First-principles data

CeNaO$_{2}$ (space group I4$_{1}$/amd) by PBE -> net magnetic moment 0.25 μB/atom
Co$_{5}$Fe$_{9}$Ni$_{2}$ (space group P4/mmm) by PBEsol -> formation energy 0.01 eV/atom
ordered Hf$_{0.2}$Ti$_{0.8}$Se$_{2}$ (space group P$\bar{3}$m1), +0.8% biaxial strain in the (0001) plane by PBE+D3(BJ) -> lattice constant a 3.563 Å, lattice constant c 29.26 Å, density 5.986 g/cm³, mean distance to the nearest neighbour 2.575 Å, shortest distance from Ti to its first shell of neighbours 2.557 Å, longest distance from Ti to its first shell of neighbours 2.559 Å
GaLiO$_{4}$Si (space group C2/m) by PBE0@PBE -> calculated band gap 6.16 eV
α-lithium gallate, -1% uniaxial strain along [0001] by PET-OMat-S (machine-learned potential) (remark: without LO-TO splitting) -> highest zone-center phonon frequency 561 cm-1
rock-salt InAs (space group Fm-3m) by LDA -> density of states within about 0.2 eV of the Fermi level 0.550 states/eV per atom, mean Fermi velocity 8.929 10⁵ m/s, energy relative to the wurtzite structure 114.6 meV/atom
Nb3MoSe6Te2 (space group Pm) by rev-vdW-DF2 (remark: doubtful) -> density of states within about 0.4 eV of the Fermi level 0.627 states/eV per atom
BFe$_{2}$Mo$_{3}$ (space group P4$_{1}$32) by PBE -> formation energy 0.07 eV/atom
Cl$_{3}$CsCu$_{2}$ (space group Cmcm) by PBE -> mean electron effective mass 0.44 m_e
BiBr (bismuth monobromide) (space group C2/m) by r2SCAN+D3(BJ) -> density 6.843 g/cm³, mean distance to the nearest neighbour 2.940 Å, lattice constant a 13.71 Å, lattice constant b 4.239 Å, lattice constant c 10.21 Å, β of the conventional cell 109.2 °
BaSrZr2O6 (space group R3m) by PBEsol -> lowest optical phonon at the zone centre (negative if imaginary) -142.4 cm⁻¹
As$_{2}$In$_{4}$PSb (space group Pm) by PBE (remark: doubtful) -> elastic Debye temperature 229.8 K
HfN$_{2}$Ta (space group P$\bar{6}$m2), at 4 GPa by PBEsol (remark: without LO-TO splitting) -> highest zone-center phonon frequency 678 cm-1
Co$_{9}$Fe (space group P$\bar{6}$m2), +4.5% uniaxial strain along [1-100], other dimensions held by PBE -> mean distance to the nearest neighbour 2.478 Å, shortest distance from Co to its first shell of neighbours 2.469 Å, longest distance from Co to its first shell of neighbours 2.597 Å
Na$_{2}$CO$_{3}$ (sodium carbonate) (space group C2/m), +3% uniaxial strain along [001] by PBEsol -> volume 11.7 Å³/atom; vs experimental value: unstrained Na2CO3 (C2/m): volume 11.52 Å³/atom (diffraction)
ordered InSe$_{0.75}$S$_{0.25}$, two-dimensional structure by HSE06@PBE (remark: doubtful) -> electron affinity 4.15 eV
AlCu$_{6}$Pt (space group R$\bar{3}$m) by rSCAN -> density of states within about 0.2 eV of the Fermi level 0.324 states/eV per atom
ordered Ge$_{0.25}$Si$_{0.75}$ (space group R3m), +2% biaxial strain in the (0001) plane by Tersoff (force field) -> volume 21.3 Å³/atom
ordered Ge$_{0.5}$Si$_{0.5}$C (space group P3m1), -1% biaxial strain in the (0001) plane by r2SCAN -> energy relative to the unstrained cell 4.115 meV/atom, mean in-plane stress, positive in tension -5.918 GPa
ordered Ga$_{0.5}$Al$_{0.5}$N (space group P3m1), +2% uniaxial strain along [1-100] by GLLB-SC -> mean electron effective mass 0.25 m_e
C$_{3}$Ge$_{5}$ (space group P$\bar{4}$3m), +2% uniaxial strain along [001], other dimensions held by B3LYP -> calculated band gap 0.55 eV
Cd4Pb2S5Te (space group P3m1) by r2SCAN (remark: doubtful: it includes the strain energy of another functional's geometry) -> formation energy -0.61 eV/atom
SbScSnTe$_{4}$, two-dimensional structure by PBE (remark: doubtful) -> electron affinity 3.87 eV
Li$_{2}$NbO$_{6}$Ta (space group R3), -1% uniaxial strain along [0001] by PET-OMat-S (machine-learned potential) -> energy relative to the unstrained cell 0.656 meV/atom, uniaxial stress, positive in tension -1.949 GPa
Pb$_{4}$S$_{2}$SeTe (space group Pm) by HSE06 -> calculated band gap 0.74 eV
2H-SiC (space group P63mc), started as wurtzite by PBE -> elastic constant C33 531.9 GPa, elastic constant C44 149.9 GPa, energy relative to the P63mc structure 3.79 meV/atom
Pb4Zn2SeTe5 (space group Pm), -1.6% biaxial strain in the (010) plane by HSE06@PBE -> calculated smallest direct gap 1.341 eV
Hf3V3Al6C10 (space group P-3m1), -0.75% biaxial strain in the (0001) plane by PBEsol -> lattice constant a 3.230 Å, lattice constant c 26.03 Å, density 6.851 g/cm³, mean distance to the nearest neighbour 2.053 Å, shortest distance from Hf to its first shell of neighbours 2.250 Å, longest distance from Hf to its first shell of neighbours 2.393 Å
SiSn (space group P63mc) by MACE-MPA-0 (machine-learned potential) -> volume 27.3 Å³/atom
ordered Mg$_{0.5}$Cd$_{0.5}$Te (space group R3m) by PBE (remark: doubtful) -> mean electronic relative permittivity 6.989, long-wavelength refractive index (mean over directions) 2.644
ordered GaP$_{0.25}$As$_{0.75}$ (space group Pmm2) by GW (G₀W₀@PBE) -> calculated smallest direct gap 1.605 eV; vs experimental value: GaP0.25As0.75 (alloy, F-43m): band gap 1.72 eV (film, photoluminescence)
CdGa$_{2}$S$_{4}$ (cadmium thiogallate) (space group Fd$\bar{3}$m), -2.4% uniaxial strain along [001] by r2SCAN (remark: doubtful) -> hole mass (harmonic mean over directions) 0.704 m_e; vs experimental value: unstrained CdGa2S4 (I-4): hole mass 0.59 m_e (single crystal, 10 K, analysis of measured exciton spectra)